Simulation summary

We ran PET-OMat-S (machine-learned potential) on NaZnSb [P63mc] and found that its V/N is 23.3 Å3/atom. In the lab, NaZnSb (P4/nmm) shows a volume of 24.61 Å³/atom (diffraction).
We ran OFR2 on SnAlS₂ [#166] and found that its V/N is 20.8 Å3/atom.
When In2Ga2AsSb3 [P3m1] is calculated with r2SCAN+SOC, the V/N is 30.5 Å3/atom.
We ran DFT-PBEsol on barium aluminum niobate (Ba₂AlNbO₆) [#123] and found that its V/N is 12.7 Å3/atom.
We ran LAK on Ti2HfBi [P4/mmm] and found that its V/N is 20.9 Å3/atom.
We ran vdW-DF-cx on α-N [Pa-3] (at 2 GPa) and found that its V/N is 16.8 Å3/atom.
We ran DFT-r2SCAN on FeK₂GeTe₄ [#121] (-1% strain applied along the [001] axis) and found that its V/N is 32.7 Å3/atom.
When Rh₂MgCaGe₂ [#164] is calculated with DFT (LDA), the V/N is 17.3 Å3/atom.
We ran DFT-PBEsol on Al₂GaAs₃ [#119] (-2.4% isotropic strain within the (110) plane) and found that its V/N is 22.3 Å3/atom.
We ran PET-OMAD-S (machine-learned potential) on L12 TaIr3 [Pm-3m] (at 2 GPa) and found that its V/N is 14.5 Å3/atom. When TaIr3 (Pm-3m) at ambient pressure is measured, the volume is 14.67 Å³/atom (diffraction).
We ran DFT-r2SCAN on Hg₅ZnTe₆ [#23] and found that its V/N is 30.9 Å3/atom.
When Sn₃Ge₄C [#156] (+2% strain applied along the [0001] axis) is calculated with PET-OMAD-S (machine-learned potential), the V/N is 23.9 Å3/atom.
We ran SevenNet-l3i5 (machine-learned potential) on CrTi₄ [#87] and found that its V/N is 15.9 Å3/atom.
When PtAgCsF₆ [#149] is calculated with DFT (LDA), the V/N is 19.2 Å3/atom.
When Pt₃PdZn₂Si₄ [#5] is calculated with PET-OMat-S (machine-learned potential), the V/N is 16.4 Å3/atom.
When Y3Li2Ag [P4/mmm] is calculated with DFT-HSE06, the V/N is 25.3 Å3/atom.